Computed values

| compound | space group | system | method | volume [Å³ per atom] | measured |
|---|---|---|---|---|---|
| Ag | Amm2, #38 | no spin | r2SCAN+rVV10 | 17.2 | Ag (Fm-3m): volume 17.06 Å³/atom (diffraction) |
| NaPO3NH3 | R-3, #148 | - | r2SCAN+rVV10 | 9.6 | - |